| Formula | Symmetry | System | Theory | Remark | Result | experiment |
|---|---|---|---|---|---|---|
| GaIn2PAs2 | P3m1 | - | PET-OMAD-S (machine-learned potential) | - | mean atomic volume 25.5 Å³ per atom | - |
| zinc-blende AgCl | - | - | GFN1-xTB (tight binding) | - | bulk modulus K 41 GPa | AgCl (Fm-3m): bulk modulus 44.5 GPa (single crystal, 260 K, from single-crystal elastic constants) |
| Mo3SSe5 | - | sheet | PBEsol | doubtful | VBM depth below vacuum 5.27 eV | - |
| ordered Ta0.5Nb0.5N | P4/mmm | - | PET-OMat-S (machine-learned potential) | without LO-TO splitting | highest Γ-point phonon frequency 432 cm⁻¹ | - |
| CoMn3ErC | P6/mmm | - | PBE | - | lattice parameter along the a axis 5.088 angstrom; c-axis lattice parameter 6.831 angstrom | - |
| rock-salt VC | - | - | rev-vdW-DF2 | - | mean atomic volume 8.9 Å³ per atom | volume 9.14 Å³/atom (diffraction) |
| Ga2SeTe2 | - | atomically thin sheet | PBE | - | ΔEf -0.21 eV/atom | - |
| ferroelectric orthorhombic HfO2 | - | +1% biaxial strain parallel to (001) | SevenNet-0 (machine-learned potential) | - | energy relative to the unstrained structure 2.951 meV/atom; mean in-plane normal stress in the tension-positive convention 4.112 GPa | - |
| Ga2InN3 | P3m1 | - | PET-OMat-S (machine-learned potential) | - | bulk modulus K 145 GPa | - |
| GeSi2O6 | C222 | under uniaxial strain of +3% in the [010] direction | PBE | - | longest center-to-vertex distance in the Ge coordination polyhedron 1.749 angstrom; average transverse strain -0.970 % | - |
| GaScP2O8 | P-4 | - | PBEsol | - | mean atomic volume 17.0 Å³ per atom | - |
| ordered In0.5Ga1.5O3 | Cm | uniaxial strain ∥ [001]: +2.4%, transverse dimensions constant | PET-OMat-S (machine-learned potential) | - | energy relative to the unstrained structure 5.665 meV/atom; uniaxial stress σ (positive in tension) 6.221 GPa | - |
| InN | F-43m | -1.5% uniaxial strain along [110] | GFN1-xTB (tight binding) | - | energy relative to the unstrained structure 1.028 meV/atom; uniaxial stress σ (positive in tension) -1.273 GPa | - |
| ordered Sc0.8Al0.2N | I4/mmm | 7.5 GPa | CHGNet 0.3.0 (machine-learned potential) | without LO-TO splitting | highest Γ-point phonon frequency 687 cm⁻¹ | - |
| ordered GaP0.6As0.4 | R3m | - | PBEsol | - | hole effective mass mh* harmonically averaged over directions 0.167 m_0 | - |
| CdMg5Te6 | C2 | +2% uniaxial strain along [010], other dimensions held | PET-MAD-S 1.6 (machine-learned potential) | - | energy relative to the unstrained structure 2.576 meV/atom; uniaxial stress σ (positive in tension) 1.453 GPa | - |
| ordered PtNiGe0.5Si1.5 | Pm | - | optB86b-vdW | doubtful: it includes the strain energy of another functional's geometry | ΔEf -0.51 eV/atom | - |
| TaSi7C8 | R3m | - | SevenNet-0 (machine-learned potential) | - | bulk modulus K 205 GPa | - |
| MnMgSeTe | Pmm2 | - | PBEsol | - | electron effective mass 0.84 m_0 | - |
| Sn2AuCu3Ag2 | Pm | - | PBE | - | mean atomic volume 17.0 Å³ per atom | - |
| S | P3121 | - | PBEsol | - | mean atomic volume 24.9 Å³ per atom | S (Fddd): volume 25.78 Å³/atom (diffraction) |
| ScHfMg2Ca2Ge4 | Amm2 | -0.8% biaxial strain parallel to (001) | PBEsol+SOC | - | DOS within ~0.2 eV of EF 0.367 states/eV per atom | - |
| InYSe2Cl2 | - | atomically thin sheet | PBE | - | mean distance to the closest neighbouring atom 2.595 angstrom; vertical distance between the top and bottom atoms 3.217 angstrom; lattice parameter along the a axis 7.617 angstrom; b lattice parameter 7.778 angstrom; mean Se-site bond distance (CN = 3) 2.749 angstrom | - |
| NbScH2 | Pmmm | - | PBEsol | - | ΔEf -0.42 eV/atom | - |